First-principles data

Formula & Symmetry & System & Functional & Remark & Volume [Å³/atom] & lab value \\
\hline
cubic perovskite BZO & - & uniaxial strain ∥ [111]: -2.4% & LDA & - & 14.2 & unstrained BaZrO3 (Pm-3m): volume = 14.73 Å³/atom (diffraction) \\
YFe3 & R-3m & +1% biaxial strain in the (0001) plane & PBEsol & - & 14.4 & - \\
h-tungsten(VI) oxide & P6/mmm, no. 191 & (10-10) plane strained biaxially by -2% & SevenNet-0 (machine-learned potential) & - & 15.2 & unstrained WO3 (P6/mmm): volume = 14.99 Å³/atom (diffraction) \\
BiSc₂LaO₆ & R32, no. 155 & - & PBEsol & - & 13.0 & - \\
CoPdSe₂ & R-3m, no. 166 & (0001) plane strained biaxially by -1.2% & PBE & - & 18.3 & - \\
CoHfSi & F-43m, no. 216 & - & MS2 & - & 15.7 & - \\
Zn₂HgS₂Se & Imm2, no. 44 & - & PET-MAD-S 1.6 (machine-learned potential) & - & 22.6 & - \\
CrCo2Al & Fm-3m & +1.5% biaxial strain in the (111) plane & MACE-MPA-0 (machine-learned potential) & - & 11.9 & - \\
PbMnO₄ & Cmmm, no. 65 & - & PBE+U & - & 12.2 & - \\
ZnCdSeTe & P3m1, no. 156 & - & PET-OMat-S (machine-learned potential) & - & 29.7 & - \\
Ga₄P₂AsSb & R3m, no. 160 & - & r2SCAN & - & 22.9 & - \\
Bi₂Cu₃ & P-3m1, no. 164 & - & PET-OMAD-S (machine-learned potential) & - & 20.1 & - \\
MnPt & R-3m, no. 166 & - & SevenNet-l3i5 (machine-learned potential) & not the ground state; doubtful: it relaxed to a cell whose proportions differ from the given one's by over 8% & 15.0 & MnPt (P4/mmm): volume = 13.79 Å³/atom (diffraction) \\
PbGe₂SnTe₅ & P3m1, no. 156 & 10% unlike-species pairs, P3m1 ordering & rev-vdW-DF2 & - & 30.2 & - \\
PbSi₂N₄ & Pm, no. 6 & - & GFN1-xTB (tight binding) & - & 12.7 & - \\
C & Fd-3m & - & PBE & - & 5.7 & volume = 5.67 Å³/atom (313 K, diffraction) \\
rutile tungsten dioxide & - & - & PET-MAD-S 1.6 (machine-learned potential) & - & 11.0 & WO2 (P21/c): volume = 11.09 Å³/atom (diffraction) \\
In₄AuCo₇ & P2/m, no. 10 & - & PBEsol & - & 13.8 & - \\
OsSr₂GeO₆ & Fm-3m, no. 225 & - & r2SCAN & - & 11.8 & - \\
lanthanum lutetium oxide & P3m1, no. 156 & (0001) plane strained biaxially by -2% & r2SCAN & - & 14.3 & - \\
Pt8GeSi7 & Cm & - & MACE-MPA-0 (machine-learned potential) & - & 15.4 & - \\
Zn₂CdMgS₄ & P3m1, no. 156 & - & PBEsol & - & 21.7 & - \\
TaSi₃C₄ & P3m1, no. 156 & - & PBEsol & - & 11.3 & - \\
Ni₅Pt₆Mn & P4/mmm, no. 123 & - & PBE & - & 13.6 & - \\
Zr₂CN & Pmmm, no. 47 & - & SevenNet-0 (machine-learned potential) & - & 12.8 & - \\
MgKP & P4/nmm, no. 129 & (110) plane strained biaxially by -3% & PBE & - & 24.7 & - \\
FeIrNi & Imm2 & - & BLYP & not the ground state; doubtful & 12.4 & - \\
Sn3Si & P-4m2 & -3% biaxial strain in the (100) plane & PBE+SOC & - & 31.3 & - \\
ZrHfSrBaO₆ & P4/nmm, no. 129 & - & MACE-MPA-0 (machine-learned potential) & - & 14.8 & - \\
YScN₂ & P4/mmm, no. 123 & - & LDA & - & 12.5 & - \\
HfTeO₄ & Cmmm, no. 65 & - & MACE-MPA-0 (machine-learned potential) & - & 13.7 & - \\
ScGaIn₄N₆ & Cm, no. 8 & - & PBEsol & - & 14.4 & - \\